Calculations on Ge3Mo5 in P6_3/mcm with vdW-DF2 yield a volume of 16.6 Å3/atom.

With GGA-PBE, we obtain for antifluorite potassium oxide a volume of 22.7 Å3/atom. Experimentally, it has a volume of 22.22 Å³/atom (diffraction).

With optB86b-vdW, we obtain for InNaSe2 in R-3m a volume of 24.2 Å3/atom. When it is measured, the volume is 23.79 Å³/atom (diffraction).

With HSE06+D3, we obtain for GaZr2 in I4/mcm a volume of 19.3 Å3/atom. Experiment gives GaZr2 (I4/mcm) a volume of 20.39 Å³/atom (diffraction).

Calculations on karrooite (magnesium dititanate) with PET-OMat (a learned potential that was trained on PBE), at its own relaxed structure and not DFT's yield a volume of 11.7 Å3/atom. Measurements on it find a volume of 11.37 Å³/atom (diffraction).

Calculations on covellite copper(II) sulfide in P6_3/mmc with r2SCANh yield a volume of 16.8 Å3/atom. In the lab, CuS (P63/mmc) shows a volume of 17.04 Å³/atom (diffraction).

With PBE+U, we obtain for SrMn2As2 in P-3m1 a volume of 24.7 Å3/atom.

With AFQMC, we obtain for alpha-strontium phosphate (with r2SCAN cell and atomic positions) (remark: in a supercell of 13 atoms, carried to the infinite crystal by the RPA) a volume of 12.7 Å3/atom. When it is measured, the volume is 12.69 Å³/atom (diffraction).

With RPBE, we obtain for α-MoO3 in Pnma (remark: it relaxed far from the starting structure) a volume of 16.8 Å3/atom. In the lab, it shows a volume of 12.69 Å³/atom (diffraction).

Calculations on BaO5Y2Zn in Pnma with r2SCAN0 yield a volume of 13.7 Å3/atom. In experiments on BaO5Y2Zn (Pnma), the volume is 13.81 Å³/atom (diffraction).

Calculations on B2 rhodium aluminide in Pm-3m with revTPSS yield a volume of 13.2 Å3/atom.

Calculations on orthorhombic cadmium stannate with HSE06 hybrid DFT yield a volume of 12.7 Å3/atom. Experiment gives it a volume of 12.51 Å³/atom (diffraction).

Calculations on A15 AuNb3 with vdW-DF2 yield a volume of 19.2 Å3/atom. In the lab, it shows a volume of 17.73 Å³/atom (diffraction).

Calculations on SrCd2Sb2 in P-3m1 with BLYP yield a volume of 33.6 Å3/atom. Experimentally, it has a volume of 30.04 Å³/atom (diffraction).

Calculations on β-iron monoboride in Pnma with optB88-vdW yield a volume of 8.0 Å3/atom. In experiments on it, the volume is 8.23 Å³/atom (300 K, diffraction).

Calculations on PbCrO4 (lead chromate) in P2_1/c with DFT-LDA yield a volume of 13.7 Å3/atom. In the lab, PbCrO4 (P21/c) shows a volume of 14.62 Å³/atom (diffraction).

With revPBE, we obtain for Ti3AlC2 in P63/mmc a volume of 12.9 Å3/atom.

Calculations on BaHgS2 in Pmc2_1 with r2SCAN meta-GGA yield a volume of 28.4 Å3/atom. Experimentally, it has a volume of 27.86 Å³/atom (296 K, diffraction).

With vdW-DF-cx, we obtain for delafossite LaCuO2 in R-3m a volume of 17.8 Å3/atom. In experiments on it, the volume is 18.10 Å³/atom (diffraction).

With r2SCAN meta-GGA, we obtain for tetragonal dimolybdenum nitride a volume of 11.9 Å3/atom. Experimentally, Mo2N (I41/amd) has a volume of 11.76 Å³/atom (diffraction).

Calculations on orthorhombic chrome carbide with r2SCAN meta-GGA yield a volume of 8.9 Å3/atom. Experimentally, it has a volume of 9.02 Å³/atom (diffraction).

With HSEsol, we obtain for double perovskite cesium sodium iron chloride a volume of 26.9 Å3/atom. When it is measured, the volume is 27.64 Å³/atom (300 K, diffraction).

Calculations on Mo2C (dimolybdenum carbide) in Pbcn with PBE0 yield a volume of 12.2 Å3/atom.

Calculations on KSb in P2_1/c with LAK yield a volume of 39.6 Å3/atom. As measured, it has a volume of 37.39 Å³/atom (diffraction).